Computed values

| compound | symmetry | case | functional | result | experimental value |
|---|---|---|---|---|---|
| ordered Sn0.5Si0.5O2(010) surface | #65 | 9.7 Å film | PBE0@PBE | theoretical bandgap energy 3.80 eV | - |
| In5GaP6 | #6 | - | MACE-MPA-0+D3(BJ) (machine-learned potential) | V/N 25.0 Å³ per atom | - |
| Ti3ZrCrN5 | #8 | - | DFT (PBEsol) | V/N 9.7 Å³ per atom | - |
| rock-salt potassium chloride | #225 | - | SevenNet-l3i5 (machine-learned potential) | V/N 32.6 Å³ per atom | volume = 31.08 Å³/atom (298 K, diffraction) |